DFT results

BaSi(100) (Cmcm, No. 63), 9.9 Å film | r2SCAN | electron work function: 2.75 eV
HfNb2(11-20) (P-3m1, No. 164), 9.4 Å film | r²SCAN+rVV10 | electron work function: 4.60 eV
SnSb (I-4m2), (100) surface, 15.1 Å film | PBE | electron work function: 4.22 eV
Ta2NbSi6, (001) film, about 13 Å thick ({0001} on the underlying hexagonal axes) | PBEsol | electron work function: 4.23 eV
CoSi, slab model of the (001) surface, about 9 Å thick, with Pd for the outermost Co | PBE | electron work function: 4.59 eV
Ba2K5Sb3, slab model of the (100) surface, about 9 Å thick (on the ordered crystal's own axes) | PBEsol | electron work function: 2.50 eV
delta′-NTi2(001) (I41/amd, No. 141), 11.0 Å film | PBE | electron work function: 3.44 eV
AgAlCo(100) (I4mm, No. 107), 5.8 Å film | PBEsol | electron work function: 4.29 eV
NbO4W(100) (Cmmm, No. 65), 7.0 Å film | r2SCAN | electron work function: 5.32 eV
As2CaFeMn(100) (I-4m2, No. 119), 5.7 Å film | LDA | electron work function: 3.57 eV
tetragonal WSi2 (I4/mmm), (101) surface, 6.0 Å film | PBE | electron work function: 4.99 eV [observed: WSi2 (I4/mmm): work function 4.7 eV (approximate mid-value of reported values)]
HfZrSi2 (Pmn21), (100) surface, 3.8 Å film | r2SCAN (remark: doubtful) | electron work function: 3.99 eV
Al2CuNiPt(11-20) (P3m1, No. 156), 4.1 Å film | PBE | electron work function: 4.53 eV
gamma′-AlNi3(111), 4.1 Å film | optB88-vdW | electron work function: 4.77 eV
AlMg4Sb(11-20) (R-3m, No. 166), 7.0 Å film | LDA | electron work function: 4.14 eV
NiCuAl2 (P4/mmm), (110) surface, 8.3 Å film | PBE | electron work function: 4.70 eV
orthorhombic MnP(001), 8.8 Å film | PBE | electron work function: 4.93 eV
GaSbTi(100) (Fdd2, No. 43), 6.7 Å film | PBE | electron work function: 4.13 eV
GaPt2Sb(100) (Pmn21, No. 31), 3.8 Å film | PBE | electron work function: 4.29 eV
Ge2NiRu(110) (P4/mmm, No. 123), 6.4 Å film | r2SCAN | electron work function: 4.63 eV
AgAu3In(11-20) (P3m1, No. 156), 9.2 Å film | r2SCAN | electron work function: 4.63 eV
B2CoNi3(110) (Fmm2, No. 42), 5.4 Å film | PBEsol | electron work function: 4.64 eV
HfO4W(010) (Pmmm, No. 47), 3.4 Å film | PBE | electron work function: 4.61 eV
AlBCO (P3m1), sheet, 5 layers | r2SCAN (remark: doubtful) | electron work function: 2.57 eV
rocksalt CTa(001) (Fm-3m, No. 225), 13.3 Å film | PBEsol | electron work function: 3.70 eV [observed: work function 4.3 eV ((001) face, experiment quoted from Aizawa)]
WN, (10-10) film, about 8 Å thick, with Ta for the outermost W | PBE | electron work function: 4.26 eV
Tl, slab model of the (0001) surface, about 14 Å thick, with In for the outermost Tl | LDA | electron work function: 4.03 eV
CrB-type CaSi(001) (Cmcm, No. 63), 3.9 Å film | LDA | electron work function: 3.02 eV
C40 VSi2 (P6222), (0001) surface, 6.3 Å film | RPBE | electron work function: 3.87 eV [observed: VSi2 (P6222): work function 3.2 eV (298 K)]
Al2LiRh(110) (Fm-3m, No. 225), 6.4 Å film | r2SCAN | electron work function: 4.24 eV
rock-salt TiN (Fm-3m), (110) surface, 6.0 Å film | PBEsol | electron work function: 3.39 eV [observed: TiN (Fm-3m): work function 4.6 eV]
Ag, slab model of the (0001) surface, about 12 Å thick, with Ge for the outermost Ag | PBE | electron work function: 4.20 eV